With r²SCAN, we obtain for AlO12Tc3 (R3c, No. 161) an atomic volume of 17 Å³/atom.

With r²SCAN, we obtain for Y5Ir4Cu (P4/mmm) an atomic volume of 20 Å³/atom.

With r²SCAN, we obtain for O9PrTa3 (P21/m, No. 11) an atomic volume of 13 Å³/atom. Measurements on O9PrTa3 (P21/m) find a volume of 12.88 Å³/atom (diffraction).

With r²SCAN, we obtain for SrGeO3 (P21/c) an atomic volume of 16 Å³/atom. Experiment gives SrGeO3 (C2/c) a volume of 15.91 Å³/atom (293 K, diffraction).

With r²SCAN, we obtain for Ce3In (Pm-3m, No. 221) an atomic volume of 29 Å³/atom.

With r²SCAN, we obtain for AlPtRhZn (P4mm, No. 99) an atomic volume of 14 Å³/atom.

Calculations on GaRh4V3 (P21, No. 4) with r²SCAN yield an atomic volume of 14 Å³/atom.

With r²SCAN, we obtain for monoclinic CeS2 an atomic volume of 23 Å³/atom. Experiment gives CeS2 (Pnma) a volume of 22.42 Å³/atom (diffraction).

With r²SCAN, we obtain for NiPdZr4 (P4/mcc, No. 124) an atomic volume of 19 Å³/atom.

With r²SCAN, we obtain for CsO12P4Sm (P21/c, No. 14) an atomic volume of 14 Å³/atom.

Calculations on C22H30N12O8Zn (P-1, No. 2) with r²SCAN+rVV10 yield an atomic volume of 9 Å³/atom.

Calculations on Cu2PdF6 (C2/c) with r²SCAN+U yield an atomic volume of 14 Å³/atom.

With r²SCAN+rVV10, we obtain for C4H12F10N2Th2 (P21/c, No. 14) an atomic volume of 9 Å³/atom. Measurements on C4H12F10N2Th2 (P21/c) find a volume of 9.34 Å³/atom (150 K, diffraction).

Calculations on BF5Tl (P-1, No. 2) with r²SCAN yield an atomic volume of 15 Å³/atom.

Calculations on As4Ni3PdTi2Zr (Pm, No. 6) with r²SCAN yield an atomic volume of 16 Å³/atom.

With r²SCAN, we obtain for Mo7W5 (P2/m, No. 10) an atomic volume of 16 Å³/atom.